orthorhombic Nb1 O8 Ta1 Y2 (Immm, no. 71), pressurized to 5 GPa / HSE06@PBE / computed E_gap: 4.4 eV
orthorhombic Al2 As1 Ga1 Sb2 (Imm2, no. 44) / DFT (PBE) / volume: 28 Å³ per atom
tetragonal K2SnCl6 (P4/mnc) / DFT (PBE) / volume: 30 Å³ per atom [measured: volume = 27.61 Å³/atom (diffraction)]
tetragonal In1 Mo1 S8 Sn1 Y1 (I-4m2, no. 119), pressurized to 1.5 GPa / DFT (PBEsol) / volume: 24 Å³ per atom
monoclinic C5 Hf2 Ta3 (C2/m, no. 12), uniaxial strain ε = -1% along [010] / DFT (PBE) / volume: 12 Å³ per atom
orthorhombic Al8 Cu1 Mo2 Ru1 (Pmm2, no. 25), +2% biaxial strain parallel to (001) / DFT (PBEsol) / volume: 18 Å³ per atom
orthorhombic Cd1 Mg2 O6 Zn3 (Pmmm, no. 47), -0.8% biaxial strain parallel to (001) / PBE0@PBE / computed minimum direct band gap: 3.809 eV
SnGe (F-43m) / PW91 (remark: doubtful) / electronic DOS in a window of about ±0.2 eV centered on the Fermi energy: 0.042 states/eV per atom
δ′-NbN (P63/mmc), at 5 GPa / DFT (PBEsol) / electronic DOS in a window of about ±0.2 eV centered on the Fermi energy: 0.197 states/eV per atom / ⟨vF⟩: 4.865 10⁵ m/s
TaNb5C6 (P-6), +1% biaxial strain in the (0001) plane / r2SCAN meta-GGA / electronic DOS in a window of about ±0.4 eV centered on the Fermi energy: 0.493 states/eV per atom / energy difference ΔE with respect to the unstrained lattice: 2.583 meV per atom / mean in-plane normal stress in the tension-positive convention: 3.324 GPa
In2Al2SbPAs2 (P1), P1 order with 56% unlike pairs / DFT (PBE) / enthalpy of formation: -0.3 eV per atom
monoclinic Au10 Bi1 In1 (C2, no. 5) / DFT (PBE) (remark: doubtful: it includes the strain energy of another functional's geometry) / enthalpy of formation: 0.0 eV per atom
CuAu-ordered Ga0.5Al0.5As (P-4m2, no. 115) / DFT-LDA / lowest ω_opt(Γ) (< 0 if imaginary): 84.54 cm-1
monoclinic Hf1 O9 Pb3 Sn1 Zr1 (Pm, no. 6), uniaxial strain ε = -0.5% along [100] / PET-OMat-S (machine-learned potential) / volume: 15 Å³ per atom
SnIn2S2Te2 (I-4m2), on the lattice of SnBi2S2Te2 / DFT-LDA / electronic DOS in a window of about ±0.2 eV centered on the Fermi energy: 0.315 states/eV per atom
trigonal As1 B1 Ga1 Sb1 (P3m1, no. 156) / DFT (PBEsol) / volume: 19 Å³ per atom